Simulation summary

Within HSE06 hybrid DFT, Sn2O3 (space group R-3) is found to have a calculated least direct gap of 3.49 eV and a calculated band gap with spin-orbit coupling of 3.26 eV.
InSb3Te6 (space group R3m) was studied in HSE06+D3, where its density equals 6.93 g/cm³ and its energy above competing phases equals 4 meV/atom.
the (211) A15 Nb3Ge surface was studied in r2SCAN meta-GGA, where its work function equals 3.80 eV.
RbLiMoO4 (space group Cc) was studied in r2SCAN meta-GGA, where its volume equals 18.4 Å³ per atom.
KSn(SO4)F (space group P-1) was studied in r²SCAN+rVV10, where its volume equals 15.8 Å³ per atom. In the lab, KSn(SO4)F (P-1) shows a volume of 16.49 Å³/atom (diffraction).
InAs2Te4 (space group R-3m) was studied in r²SCAN+rVV10, where its density equals 6.46 g/cm³, its energy above competing phases equals 76 meV/atom, its cohesive energy equals 2.76 eV/atom and its states at Fermi level equals 0.46 per eV per atom. In experiments on InAs2Te4 (hexagonal), the density is 6.38 g/cm³.
Within r²SCAN+rVV10, the (010) Ag2SnTe2Se surface (space group Cmc2_1) (remark: perhaps lowered by a distortion) is found to have a surface energy of 0.31 J/m².
Mn3CoSi (space group P213) was studied in r²SCAN+DMFT at 600 K with a fixed double counting, where its daylight transmittance of a metal's 10 nm film by DMFT equals 20 %, its paramagnet's gap in DMFT's optics equals 0.0 eV, its weight of the conductivity under 0.5 eV by DMFT, as a share of the bands' equals 73 %, its absorption coefficient at 5000 nm by DMFT equals 24.9 per μm, its reflectance at 5000 nm by DMFT equals 82 % and its solar absorptance of a flat surface by DMFT equals 36.9 %.
schafarzikite-type NiSb2O4 was studied in r²SCAN+U+rVV10, where its largest atomic moment equals 1.70 μB, its magnetisation equals 0.00 T and its lead of parallel spins over the best other order equals -7 meV per magnetic atom.
Within r2SCAN meta-GGA, BeRh2O4 (space group Pnma) is found to have a density of 6.83 g/cm³, an energy above competing phases of -19 meV/atom and a cohesive energy of 5.21 eV/atom.
K2TeO3 (space group P-3) was studied in Meep, on r²SCAN with the gap of HSE06, where its efficiency of a flat lens's zone at 532 nm equals 14 %.
Y2GeS (space group I41/amd) was studied in a learned potential, at 300 K with vibrations, on a structure that the potential relaxed and DFT didn't, where its volume at 300 K with vibrations by a learned potential equals 23.22 Å³ per atom.
Within a learned potential, at 300 K with vibrations, on a structure that the potential relaxed and DFT didn't, Cu2AlS3 (space group Cc) is found to have a volume at 300 K with vibrations by a learned potential of 18.24 Å³ per atom.
Within HSE06 hybrid DFT, O3-NaScO2 is found to have a calculated band gap of 5.83 eV.
wurtzite ZnTe (space group P63mc) was studied in HSE06 hybrid DFT, where its calculated band gap equals 2.18 eV. Experimentally, ZnTe (P63mc) has a band gap of 2.3 eV (nanostructure, micro-photoluminescence of single nanowires at room temperature).
the (110) In2BiAs surface (space group P-4m2) was studied in r²SCAN+rVV10, where its surface energy equals 0.56 J/m².